Calculated properties

When TaW5N6 (C2/m) is calculated with MACE-MPA-0 (machine-learned potential), the B_0 is 479 GPa.
When HgSO4 (Pmn21) at ambient pressure is measured, the band gap is 4.13 eV (298 K, UV-Vis-NIR transmittance). When cubic HgSO₄ (No. 216) (under an applied pressure of 4 GPa) is calculated with PBE+SOC, the computed band gap E_g is 2.5 eV.
When 2H-WSe₂ (-3% equibiaxial strain in (0001)) is calculated with GFN1-xTB (tight binding), the strain energy E_s is 22.74 meV per atom and the mean in-plane stress σ_∥ (positive = tensile) is -6.798 GPa.
When orthorhombic NbMoTiVSi₄ (No. 25) is calculated with PBEsol, the computed band gap E_g is 0.0 eV.
In the lab, InS (Pnnm) shows a smallest direct gap of 2.44 eV (single crystal, 300 K, optical measurements). We ran r2SCAN on orthorhombic InS (No. 58) (initial space group P21/c) and found that its computed lowest direct bandgap is 2.162 eV.
We ran PBEsol+D3 on cubic Zn₄TeSe₃ (No. 215) and found that its computed lowest direct bandgap is 0.875 eV.
We ran PET-OMat-S (machine-learned potential) on rhombohedral Ca₂LaFeO₆ (No. 148) and found that its volume is 14 Å³/atom.
We ran LDA on tetragonal MgZnO₂ (No. 115) and found that its static ε_r is 7.
In the lab, HgGa2Se4 (I-4) shows a smallest direct gap of 1.95 eV (thiogallate, 300 K, optical). We ran PBE+D3(BJ) on defect chalcopyrite HgGa₂Se₄ and found that its computed lowest direct bandgap is 0.996 eV.
We ran PBEsol on MgZnHg6SeSTe6 (R3m) (+1.5% biaxial strain in the (0001) plane, other dimensions held) (remark: doubtful: the gap is so narrow that the bands may be crossed or inverted) and found that its computed lowest direct bandgap is 0.046 eV.
Measurements on ZrN (rock-salt, Fm-3m) find a formation enthalpy of -88 kcal/mol (298 K). When hexagonal ZrN (No. 194) (initial space group P-3m1) is calculated with optB86b-vdW, the E_f is -1.9 eV per atom.
We ran PBE on orthorhombic Lu₃Cr₂Ge₃ (No. 63) and found that its largest atomic spin magnetic moment is 2.760 μB.
We ran TPSS on orthorhombic TiZr₂NbSi₄ (No. 25) and found that its density of states within about 0.2 eV of the Fermi energy is 0.447 states/eV per atom.
When tetragonal FeAu₇ (No. 139) (under uniaxial strain of +2% in the [110] direction, other dimensions fixed) is calculated with PBEsol, the total magnetic moment per atom is 0.0 μB per atom.
When tetragonal Al₅P₂As₃ (No. 119) (uniaxially strained by +1% along [100]) is calculated with PBEsol, the c is 27.82 angstrom, the density ρ is 3.182 g/cc, the ⟨d_NN⟩ is 2.414 angstrom, the minimum distance from P to its nearest neighbors is 2.389 angstrom, the maximum first-shell P–neighbour separation r_max is 2.397 angstrom and the average transverse strain is -0.264 %.
We ran PBE+SOC on L10 AuCu (P4/mmm) (+1% biaxial strain in the (001) plane, other dimensions held) (remark: doubtful) and found that its average Fermi velocity is 9.086 10⁵ m/s.